crystal  space group  system  theory  remark  result  experiment
Ca3AsSb  Pmm2  -  vdW-DF-cx  doubtful  harmonic mean of the directional hole effective masses 0.653 mₑ  -
cubic ordered Ba$_{0.5}$Sr$_{0.5}$TiO$_{3}$  Fm$\bar{3}$m  +1% biaxial strain in the (110) plane  WC  -  calculated E$_{g}$^dir 1.624 eV  Ba0.5Sr0.5TiO3 (alloy, Pm-3m): smallest direct gap = 3.96 eV (film, optical transmittance)
19H-SiC  -  -  PET-OMat-S (machine-learned potential)  -  formation energy -0.3 eV/atom  SiC (cubic, beta, F-43m): formation enthalpy = -65.3 kJ/mol (298.15 K)
orthorhombic ordered Mg$_{0.4}$Zn$_{0.6}$O  Imm2  -4.5% uniaxial strain along [100]  MACE-MPA-0 (machine-learned potential)  -  total energy per atom referenced to zero strain 10.62 meV per atom; σ (uniaxial, tension positive) -6.218 GPa  -
trigonal ordered W$_{0.5}$Mo$_{0.5}$SeTe  P3m1  at 0.5 GPa  MACE-MPA-0+D3(BJ) (machine-learned potential)  -  volume per atom 22 Å3/atom  -
rhombohedral PbSnSSe  R3m  -  PET-OMAD-S (machine-learned potential)  -  B$_{0}$ 52 GPa  -
monoclinic Al$_{6}$AgAuHf$_{4}$  C2/m  -1% biaxial strain in the (001) plane  DFT (PBEsol)  -  volume per atom 17 Å3/atom  -
cubic AlAgLi$_{2}$  Fm$\bar{3}$m  on the lattice of Li2AgSn  DFT (r2SCAN)  -  density of states N(E) averaged over approximately E$_{F}$ ± 0.2 eV 0.320 states/eV per atom; mean Fermi velocity ⟨v$_{F}$⟩ 10.55 10⁵ m/s  -
trigonal ordered TiSe$_{0.5}$Te$_{1.5}$  P3m1  -  r2SCAN+rVV10  -  formation energy -0.8 eV/atom  -
cubic ZrCoLa$_{2}$O$_{6}$  Fm$\bar{3}$m  on the lattice of La2CoTiO6  DFT (PBE)  doubtful  density of states N(E) averaged over approximately E$_{F}$ ± 0.2 eV 0.321 states/eV per atom; spin polarisation near the Fermi level 77.98 %; largest atomic spin magnetic moment 0.792 Bohr magnetons  -
tetragonal ordered Hf$_{0.8}$Zr$_{0.2}$N  I4/mmm  -  PET-MAD-S 1.6 (machine-learned potential)  -  stiffness matrix element C44 93.41 GPa; Hill-averaged Poisson ratio 0.255; longitudinal acoustic velocity (polycrystalline average) 5.691 km/s; v$_{t}$ (polycrystal) 3.262 km/s; elastic Debye temperature θ$_{D}$ 474.8 K  -
trigonal ordered CuIn$_{0.5}$Al$_{0.5}$O$_{2}$  P$\bar{3}$m1  -  revPBE+D3(BJ)  -  calculated VBM–CBM gap 0.6 eV  -
cubic perovskite KSnI3  Pm-3m  -  PET-MAD-S 1.6 (machine-learned potential)  -  volume per atom 47 Å3/atom  -
monoclinic Ag$_{2}$GeS$_{3}$  Cc  -  DFT (r2SCAN)  -  volume per atom 22 Å3/atom  Ag2GeS3 (Cmc21): volume = 22.06 Å³/atom (diffraction)
rhombohedral LaCsCl$_{4}$  R$\bar{3}$m  at 1.5 GPa  WC  without LO-TO splitting  highest optical phonon frequency at Γ 258 1/cm  -
tetragonal ordered Ga$_{0.5}$Al$_{0.5}$P  P$\bar{4}$m2  -1% biaxial strain in the (001) plane  SevenNet-l3i5 (machine-learned potential)  -  total energy per atom referenced to zero strain 1.416 meV per atom; average in-plane stress (tensile positive) -1.097 GPa  -